LaCeCu2Sn2 in P-6m2, periodic 2/2 multilayer by GGA-PBEsol → volume per atom 23.1 Å^3/atom
SbAsFeGaO6 in R3, periodic 1/1 multilayer by GGA-PBE (remark: not the ground state) → volume per atom 13.5 Å^3/atom
In2GaSb3 in P3m1 by GGA-PBE → volume per atom 34.4 Å^3/atom
TiZrN2 in P-6m2 by PET-OMAD-S (machine-learned potential) → volume per atom 10.5 Å^3/atom
Ba2Cd2BiAsF2 in P2_1/m, periodic 2/2 multilayer by PET-MAD-S 1.6 (machine-learned potential) → volume per atom 25.1 Å^3/atom
ordered FeSe0.5Te0.5 in P-6m2 by PET-OMat-S (machine-learned potential) → volume per atom 18.1 Å^3/atom
Ta2CuAgS4 in P3m1, periodic 2/2 multilayer by MACE-MPA-0 (machine-learned potential) → volume per atom 17.7 Å^3/atom
Sb3AlAs2P2 in Pmm2, periodic 1/1 multilayer by MACE-MPA-0 (machine-learned potential) → volume per atom 24.6 Å^3/atom
WMoCo3Ni3 in P3m1, periodic 2/2 multilayer by GGA-PBE → volume per atom 11.7 Å^3/atom
ordered Al0.5Ga0.5N in Pca2_1, periodic 2/2 multilayer by PET-OMAD-S (machine-learned potential) → volume per atom 10.9 Å^3/atom
Gd2LaYO6 in P3m1, periodic 1/1 multilayer by GGA-PBEsol → volume per atom 14.2 Å^3/atom
Zn2PI in P3m1 by DFT-LDA → volume per atom 23.7 Å^3/atom
NbWRe2P4 in Pmm2, 2 + 2 superlattice by revPBE → volume per atom 14.9 Å^3/atom
ordered Ga0.5Al0.5Sb in R3m by GGA-PBE → volume per atom 30.0 Å^3/atom
cubic perovskite CsHgF3 in Pm-3m by GGA-PBEsol → volume per atom 19.5 Å^3/atom; vs measured: volume = 19.09 Å³/atom (diffraction)
BaLaAl2Si2 in P6/mmm, periodic 2/2 multilayer by GGA-PBEsol → volume per atom 25.1 Å^3/atom
In2AlGaO6 in P-3m1, 2 + 2 superlattice by GGA-PBEsol → volume per atom 11.3 Å^3/atom
CoNiPtCu3 in P3m1, periodic 1/1 multilayer by GGA-PBEsol → volume per atom 11.9 Å^3/atom
Sn2SSe in P4/mmm by optB88-vdW → volume per atom 26.4 Å^3/atom
ideal β-cristobalite GeO2 by GGA-PBEsol → volume per atom 20.8 Å^3/atom; vs measured: GeO2 (P42/mnm): volume = 9.26 Å³/atom (diffraction)
La2SbF2Cl in P4mm by SevenNet-0 (machine-learned potential) (remark: doubtful: it relaxed to a cell whose proportions differ from the given one's by over 8%) → volume per atom 23.0 Å^3/atom
ordered Hf0.5Zr0.5 in P-3m1, periodic 2/2 multilayer by PET-OMAD-S (machine-learned potential) → volume per atom 22.1 Å^3/atom
NiSi2 in Fm-3m by GFN1-xTB (tight binding) → volume per atom 15.0 Å^3/atom; vs measured: volume = 13.17 Å³/atom (diffraction)
HfZrTi2N2 in P2_1, periodic 2/2 multilayer by PET-MAD-S 1.6 (machine-learned potential) → volume per atom 13.9 Å^3/atom
La2AlGaO6 in P4/mmm, periodic 1/1 multilayer by GGA-PBEsol → volume per atom 11.2 Å^3/atom
TaNbCN in P321, periodic 1/1 multilayer by GGA-PBEsol → volume per atom 11.6 Å^3/atom
SnPbSi4Ge6 in Pmm2, 1 + 1 superlattice by PET-MAD-S 1.6 (machine-learned potential) → volume per atom 23.9 Å^3/atom
Mo2SSeTe2 in P3m1 by rev-vdW-DF2 → volume per atom 21.9 Å^3/atom
CuCoNiGe2 in Pm, periodic 2/2 multilayer by SevenNet-l3i5 (machine-learned potential) → volume per atom 13.0 Å^3/atom
Pt3Pb2TeS in R3m by MACE-MPA-0 (machine-learned potential) → volume per atom 23.6 Å^3/atom
NaAgCl2 in P4/nmm, 4 + 4 superlattice by PET-MAD-S 1.6+D3(BJ) (machine-learned potential) → volume per atom 21.2 Å^3/atom
Ni2Pd2SiGe3 in Pm, periodic 2/2 multilayer by r²SCAN → volume per atom 14.4 Å^3/atom